First-principles data

Ta2WN3, (10-10) film, thickness ≈ 9 Å, indices referred to the ordered cell by DFT-PBEsol -> cell parameter a 2.884 Å, b lattice parameter 5.155 Å, mean NN distance 2.013 Å, height difference Δz between the highest and lowest atoms 7.923 Å
HfZr2Ti3N6 (No. 12), (100)-oriented surface, d_slab = 9.3 Å by DFT-PBEsol -> DOS within ~0.2 eV of EF 0.384 states/eV per atom
Li11Mg (P-6m2), neutral Mg vacancy, 48-atom cell, Li-rich by DFT-PBE (remark: doubtful: it includes the strain energy of another functional's geometry) -> defect formation enthalpy ΔHf 0.64 eV
Pt2GeSi (No. 11), (010)-oriented surface, d_slab = 7.3 Å by r2SCAN+rVV10 -> DOS within ~0.2 eV of EF 0.352 states/eV per atom
rhombohedral Sb2Se3 (R-3m), sheet, 1 layer by PBE+D3(BJ) -> mean NN distance 2.828 Å, height difference Δz between the highest and lowest atoms 6.895 Å, cell parameter a 3.998 Å
Ti2RuCN2 (Imm2) by DFT-PBEsol (remark: doubtful: it relaxed to a cell whose proportions differ from the given one's by over 8%) -> cell volume per atom 9.7 Å³ per atom
Cs5RbCl6 (No. 164) by DFT-PBEsol -> calculated smallest valence-to-conduction band gap at the same k-point 4.917 eV
ZrTiSi4 (No. 38), (010)-oriented surface, d_slab = 5.4 Å by DFT-PBEsol -> surface energy 2.24 J/m2
Ta2MoCo (No. 225) by DFT-PBE -> net spin moment 0.22 μB/atom
Co2Ag2Si3Ge (Pm) by DFT-PBEsol (remark: doubtful: the cell and its end members may not have kept one structure) -> mixing enthalpy with respect to Pmc21 CoAgSi2 and Pmc21 CoAgGe2 -3.192 meV atom⁻¹
AuAlGa (No. 216), (110)-oriented surface, d_slab = 8.5 Å by DFT-PBEsol -> vacuum work function 4.69 eV
TiMoS2Te2 (No. 156) by DFT (LDA) -> DOS within ~0.4 eV of EF 0.469 states/eV per atom
Ni2In3 (No. 164), (0001)-oriented surface, d_slab = 21.1 Å by WC -> DOS within ~0.2 eV of EF 0.331 states/eV per atom
L10 NiPt (No. 123) by DFT (r2SCAN) -> DOS within ~0.4 eV of EF 1.014 states/eV per atom, spin polarization ratio near the Fermi energy -58.86 %, maximum spin magnetic moment on a single atom 0.924 μ_B [experiment: Ni0.5Pt0.5 (alloy, Fm-3m): ordered moment 0.28 μB (for Ni, magnetic diffuse neutron scattering)]
Sn2PtSSe5 (No. 8), sheet, 1-layer slab by rev-vdW-DF2 -> mean NN distance 2.578 Å, height difference Δz between the highest and lowest atoms 3.255 Å, cell parameter a 3.771 Å, b lattice parameter 19.47 Å
TiMoC (No. 119), nitrogen substituting for carbon (next to 2 Mo and 4 Ti), 10% N substitution by DFT (r2SCAN) -> cell parameter a 4.257 Å, c-axis lattice parameter 8.532 Å, mean dopant–neighbour distance over the 6 closest atoms 2.075 Å, relative change in mean atomic volume -0.489 %
Ge7Si (C2/m), neutral Ge vacancy (site 4 of 5), 32-atom cell, Ge-rich by DFT-PBE (remark: doubtful: it includes the strain energy of another functional's geometry) -> defect formation enthalpy ΔHf 2.11 eV
Ag3Sb (No. 59), neutral native silver interstitial, supercell size: 32 atoms by DFT-PBE -> DOS within ~0.4 eV of EF 0.257 states/eV per atom
MnNbAs2 (No. 164), (10-10)-oriented surface, d_slab = 9.3 Å by DFT-PBEsol -> net spin moment 0.88 μB/atom
B20 CrSi by DFT-PBEsol -> cell parameter a 4.548 Å [experiment: a = 4.629 Å (B20 (FeSi type), X-ray diffraction)]
CdZnS2 (No. 156), (11-20)-oriented surface, d_slab = 5.9 Å by DFT-PBEsol -> CBM depth below vacuum 3.83 eV
HfPtSi2 (No. 31), germanium substituting for silicon (next to 3 Hf, 4 Pt and 3 Si), site fraction 1/16 by DFT-PBEsol -> cell parameter a 4.088 Å, b lattice parameter 5.702 Å, c-axis lattice parameter 5.252 Å, mean dopant–neighbour distance over the 10 closest atoms 2.699 Å, relative change in mean atomic volume 0.575 %
W2V2S7Se (No. 6), chlorine substituting for sulfur (site 4 of 7), 7.14% Cl substitution by PBE+D3(BJ) (remark: doubtful) -> DOS within ~0.4 eV of EF 0.369 states/eV per atom
Mg3Ni20B6 (No. 225), platinum substituting for nickel (14-fold site), site fraction 1/20 by DFT (LDA) (remark: doubtful) -> DOS within ~0.4 eV of EF 0.711 states/eV per atom